Computed values

Formula	Symmetry	Case	Functional	Remark	Result	experimental value
alpha-B	-	-3% biaxial strain in the (0001) plane, other dimensions held	DFT-PBEsol	-	⟨dNN⟩ 1.696 Å; shortest center-to-vertex distance in the B coordination polyhedron 1.650 Å; distance from boron to the furthest atom in its first coordination sphere 1.901 Å	-
antifluorite Rb2Se	Fm-3m	-2.25% biaxial strain in the (001) plane	revTPSS	-	volume per atom 43 Å³/atom	unstrained Rb2Se (Fm-3m): volume = 42.97 Å³/atom (diffraction)
SiC	P3m1	+0.75% biaxial strain in the (0001) plane	DFT-PBEsol	-	unit-cell parameter a 3.104 Å; lattice constant c 7.819 Å; calculated density 3.062 g/cm^3; ⟨dNN⟩ 1.800 Å; shortest center-to-vertex distance in the C coordination polyhedron 1.608 Å; distance from carbon to the furthest atom in its first coordination sphere 1.900 Å	unstrained SiC (alpha, wurtzite, P63mc): density = 3.21 g/cm³ (300 K)
CdTe	-	+1.5% biaxial strain in the (001) plane, other dimensions held	DFT-PBEsol	-	CBM effective mass 0.05 m₀	unstrained CdTe (F-43m): electron mass = 0.11 m_e (298 K)
rhombohedral AlLaO3	R-3c, rhombohedral	at 12 GPa	DFT-PBEsol	-	stiffness matrix element C13 137.7 GPa; stiffness matrix element C33 491.5 GPa	AlLaO3 (R-3c) at ambient pressure: C13 = 93 GPa (Brillouin scattering and ultrasound), C33 = 411 GPa (Brillouin scattering and ultrasound)
C2SiW	P3m1, trigonal	-	DFT (r2SCAN)	-	unit-cell parameter a 3.102 Å; lattice constant c 5.585 Å; calculated density 8.420 g/cm^3; ⟨dNN⟩ 1.933 Å	-
H2Li2Pd	I4/mmm, tetragonal	-	DFT-PBEsol	-	unit-cell parameter a 3.058 Å; lattice constant c 10.23 Å; calculated density 4.245 g/cm^3; ⟨dNN⟩ 1.782 Å	-
AlCuTi2	P4/mmm, tetragonal	-	DFT (r2SCAN)	without LO-TO splitting	highest phonon wavenumber at q = 0 (without LO–TO splitting) 320 cm-1	-
body-centered cubic Rb	-	-1.6% biaxial strain in the (001) plane	DFT (r2SCAN)	doubtful: the k-mesh, or the interpolation on it, may be too coarse	room-temperature resistivity 5 μΩ·cm	unstrained Rb (Im-3m): resistivity = 12.5 μΩ cm (DC)
stishovite (SiO2)	P42/mnm	-	GW (G0W0@PBE)	-	calculated band gap Eg 7.9 eV	optical gap = 8.75 eV (single crystal, 290 K, optical absorption threshold)
zinc-blende BP	F-43m	at 2 GPa	TPSS	-	CBM effective mass 0.30 m₀	BP (zincblende, F-43m) at ambient pressure: electron mass = 0.67 m_e (300 K)
CTiVW	P6_3mc, hexagonal	-	DFT-PBEsol	-	minimum optical phonon frequency ω_min at the Γ point (imaginary modes negative) -81.61 cm-1	-